[SevenNet-l3i5+D3(BJ) (machine-learned potential)] InGaO3 [R-3, No. 148], (0001) biaxial strain, ε = -2% (remark: without LO-TO splitting): highest phonon wavenumber at q = 0 (without LO–TO splitting) = 656 cm^-1
[GGA-PBEsol] ordered Ba0.5Sr0.5TiO3 [Amm2, No. 38] (remark: without LO-TO splitting): highest phonon wavenumber at q = 0 (without LO–TO splitting) = 718 cm^-1
[MACE-MPA-0 (machine-learned potential)] SnSi5Ge6 [Cm, No. 8] (remark: without LO-TO splitting): highest phonon wavenumber at q = 0 (without LO–TO splitting) = 317 cm^-1
[r²SCAN] SnO2 [P4_2/mnm, No. 136], in the RuO2 lattice (remark: without LO-TO splitting): highest phonon wavenumber at q = 0 (without LO–TO splitting) = 970 cm^-1 [lab value: unstrained SnO2 (rutile, P42/mnm): highest zone-centre phonon = 779.2 cm⁻¹ (powder, Raman)]
[GGA-PBEsol] HfSe2, two-dimensional (2D) nanosheet, in-plane uniaxial ε = +2.4%, ⊥ shortest lattice translation, other dimensions kept constant (remark: without LO-TO splitting): highest phonon wavenumber at q = 0 (without LO–TO splitting) = 221 cm^-1
[MACE-MPA-0 (machine-learned potential)] SiO2 [P6_322, No. 182] (remark: without LO-TO splitting): highest phonon wavenumber at q = 0 (without LO–TO splitting) = 1225 cm^-1 [lab value: SiO2 (P42/mnm): highest zone-centre phonon = 966.2 cm⁻¹ (Raman)]
[GGA-PBEsol] RbGeBrI2 [Cm, No. 8] (remark: without LO-TO splitting): highest phonon wavenumber at q = 0 (without LO–TO splitting) = 161 cm^-1
[GGA-PBE] MoS2, sheet, -1.2% biaxial strain in its plane (remark: without LO-TO splitting): highest phonon wavenumber at q = 0 (without LO–TO splitting) = 464 cm^-1
[r²SCAN+D3(BJ)] LiAlS2 [P3m1] (remark: without LO-TO splitting): highest phonon wavenumber at q = 0 (without LO–TO splitting) = 576 cm^-1
[GFN1-xTB (tight binding)] ordered Sn0.25Si0.75 [P-4m2, No. 115] (remark: without LO-TO splitting): highest phonon wavenumber at q = 0 (without LO–TO splitting) = 455 cm^-1
[MACE-MPA-0 (machine-learned potential)] Ir2NiGe2Si [P3m1, No. 156] (remark: without LO-TO splitting): highest phonon wavenumber at q = 0 (without LO–TO splitting) = 309 cm^-1
[GGA-PBEsol] PtSe2, sheet, +1.5% biaxial strain in its plane (remark: without LO-TO splitting): highest phonon wavenumber at q = 0 (without LO–TO splitting) = 228 cm^-1
[PET-OMat-S (machine-learned potential)] Sn4PbS3Te2 [R3m, No. 160] (remark: without LO-TO splitting): highest phonon wavenumber at q = 0 (without LO–TO splitting) = 208 cm^-1
[GGA-PBEsol] Ge-IV, at 4 gigapascals (remark: without LO-TO splitting): highest phonon wavenumber at q = 0 (without LO–TO splitting) = 280 cm^-1 [lab value: Ge (diamond, Fd-3m) at ambient pressure: highest zone-centre phonon = 300.7 cm⁻¹ (single crystal, 298 K, Raman scattering)]
[RPBE] WIr [P4/mmm] (remark: without LO-TO splitting): highest phonon wavenumber at q = 0 (without LO–TO splitting) = 146 cm^-1
[GGA-PBE] δ-WN, (0001) biaxial strain, ε∥ = +3%, ε⊥ = 0 (remark: without LO-TO splitting): highest phonon wavenumber at q = 0 (without LO–TO splitting) = 407 cm^-1